According to WC, monoclinic YScGeO$_5$ (No. 15) has an effective mass of electrons of 0.45 m0. According to DFT (LDA), rhombohedral Ba$_4$N$_2$HBr (No. 166) has an effective mass of electrons of 0.75 m0. At the r²SCAN+D3(BJ) level, Ba2TlO3Br (P4/nmm) shows an effective mass of electrons of 0.29 m0. According to SOGGA, tetragonal BaAuAl$_6$ (No. 123) has a lowest Γ-point phonon frequency excluding acoustic modes (imaginary reported as negative) of 72.10 1/cm. According to r²SCAN+D3(BJ), monoclinic Hf$_2$Te$_3$Se (No. 8) has an electronic DOS in a window of about ±0.4 eV centered on the Fermi energy of 0.162 states/eV per atom and a ΔH$_{mix}$ relative to HfSe$_2$ (P$\bar{3}$m1) and HfTe$_2$ (P$\bar{3}$m1) of 7.497 meV per atom. At the DFT-PBEsol level, trigonal Y$_2$In$_3$Ga$_3$P$_8$ (No. 156) shows a theoretical band gap of 0.49 eV. At the rev-vdW-DF2 level, RbAgCaH4 (I4mm) (on the lattice of RbKCaH4) shows a theoretical E$_g$ (direct) of 2.004 eV. According to GW (G0W0 from PBE), orthorhombic Ba$_2$Sr$_2$O$_3$ (No. 35) has a theoretical band gap of 0.57 eV. According to BEEF-vdW, cubic CuIn$_2$ (No. 225) has a lowest Γ-point phonon frequency excluding acoustic modes (imaginary reported as negative) of 109.8 1/cm. According to DFT-r2SCAN, hexagonal GeCu$_3$ (No. 194) has a calculated density of 8.830 g cm⁻³, a ⟨d$_{NN}$⟩ of 2.569 Å, an a of 5.238 Å, a c-axis lattice parameter of 4.167 Å and an average Ge-site bond length (12 nearest neighbors) of 2.602 Å. Measurements on it find a = 4.169, c = 7.499 Å (D0_18, phase stable above 636 C). At the DFT-PBEsol level, cubic HfZrMo$_4$ (No. 216) shows an E$_{form}$ of -0.15 eV atom⁻¹. At the DFT-r2SCAN level, trigonal C$_4$VMo$_7$ (No. 156) shows a calculated density of 8.687 g cm⁻³, a ⟨d$_{NN}$⟩ of 2.084 Å, an a of 6.071 Å, a c-axis lattice parameter of 4.615 Å, an avg. distance from V to its 3 NNs of 2.034 Å and an avg. distance from Mo to its 3 NNs of 2.110 Å. According to PET-OMAD-S (machine-learned potential), trigonal WV$_2$SiC$_4$ (No. 156) has an elastic stiffness c44 of 48.79 GPa, a Poisson's ratio (Hill) of 0.364, an isotropic aggregate V$_P$ of 6.803 km s⁻¹, an aggregate shear-wave velocity V$_S$ of 3.143 km s⁻¹ and a Debye temperature from elastic wave velocities of 469.4 K. According to DFT-HSE06, hexagonal Ti$_2$ZnN (No. 194) ((0001) plane strained biaxially by +1%) (remark: without LO-TO splitting) has a highest optical phonon frequency at Γ of 610 1/cm. According to DFT-PBEsol, tetragonal Ba$_2$Sc$_2$P$_2$C (No. 139) (keeping the Ba$_2$Sc$_2$P$_2$O lattice) has a ⟨d$_{NN}$⟩ of 2.521 Å and an average C-site bond length (4 nearest neighbors) of 2.100 Å. At the DD-r²SCANH+SOC level, orthorhombic Cd$_4$HgS$_4$Te (No. 44) ((001) plane strained biaxially by +1%) shows a theoretical E$_g$ (direct) of 1.252 eV. At the DFT-PBEsol level, Mg2GeSi (Amm2) shows a lowest Γ-point phonon frequency excluding acoustic modes (imaginary reported as negative) of 80.20 1/cm. According to SevenNet-l3i5 (machine-learned potential), tetragonal TiNi$_4$ (No. 87) has a mean atomic volume of 11.5 Å^3/atom. According to optB88-vdW, monoclinic Hg$_4$Se$_3$Te (No. 8) has a mean atomic volume of 32.6 Å^3/atom. At the DFT-r2SCAN level, monoclinic NaGaAs (No. 12) (+3.38% shear, axes [001] and [010]) shows an E$_{strained}$ − E$_{unstrained}$ of 1.122 meV per atom and a τ of 0.457 GPa. According to MACE-MPA-0 (machine-learned potential), tetragonal VAu (No. 123) has a bulk elastic modulus of 159 GPa. At the PET-MAD-S 1.6 (machine-learned potential) level, trigonal GaAl$_2$BSb$_4$ (No. 156) (remark: without LO-TO splitting) shows a highest optical phonon frequency at Γ of 535 1/cm. According to MACE-MPA-0 (machine-learned potential), hexagonal TiGaB (No. 187) ((0001) plane strained biaxially by +1%) (remark: without LO-TO splitting) has a highest optical phonon frequency at Γ of 604 1/cm. At the r²SCAN+D3(BJ) level, monoclinic Te$_2$AsPI$_2$ (No. 6) shows a calculated density of 5.513 g cm⁻³, a ⟨d$_{NN}$⟩ of 2.774 Å, an avg. distance from As to its 6 NNs of 2.902 Å and an avg. distance from P to its 6 NNs of 2.860 Å. According to rMS-RPBEl, trigonal MgRh$_3$In$_2$ (No. 164) has an electronic DOS in a window of about ±0.2 eV centered on the Fermi energy of 0.253 states/eV per atom. According to PET-OMAD-S (machine-learned potential), cubic ZnAu$_3$ (No. 221) has a Voigt–Reuss–Hill shear modulus of 23.44 GPa, a VRH Young's modulus of 66.86 GPa, an elastic stiffness c11 of 175.0 GPa, an elastic stiffness c12 of 139.2 GPa, an elastic stiffness c44 of 28.07 GPa and a Poisson's ratio (Hill) of 0.426. According to DFT-r2SCAN, Na3AlP2 (Ibam) has a calculated density of 1.958 g cm⁻³, a ⟨d$_{NN}$⟩ of 2.634 Å, an a of 6.759 Å, a unit-cell parameter b of 13.20 Å, a c-axis lattice parameter of 6.003 Å and an avg. distance from P to its 2 NNs of 2.413 Å. In the lab, it shows a density of 1.94 g/cm³ (orthorhombic, X-ray density) and a = 6.773, b = 13.194, c = 6.077 Å (diffraction, on the paper's own axes). According to PBEsol+SOC, orthorhombic Fe$_2$CoPd (No. 65) has an electronic DOS in a window of about ±0.2 eV centered on the Fermi energy of 0.827 states/eV per atom, a maximum local spin moment of 2.676 μ_B and a magnitude of the largest atomic orbital magnetic moment of 0.090 μ_B. According to B3LYP, gamma-indium monoselenide (No. 160) (uniaxial strain ε = -1.5% along [1$\bar{1}$00]) has a theoretical E$_g$ (direct) of 1.456 eV. As measured, unstrained InSe (rhombohedral, R3m) has a smallest direct gap of 1.35 eV. At the MN15-L level, rhombohedral InGaAsSb (No. 160) shows an electronic DOS in a window of about ±0.2 eV centered on the Fermi energy of 0.034 states/eV per atom. According to DFT-r2SCAN, trigonal Rh$_3$PtGa$_2$ (No. 164) has a mean atomic volume of 14.0 Å^3/atom. According to r²SCAN+SOC, trigonal Cu$_3$Ir$_4$Sn$_2$ (No. 164) (keeping the Cu$_3$Ir$_4$Ge$_2$ lattice) has an electronic DOS in a window of about ±0.2 eV centered on the Fermi energy of 0.496 states/eV per atom.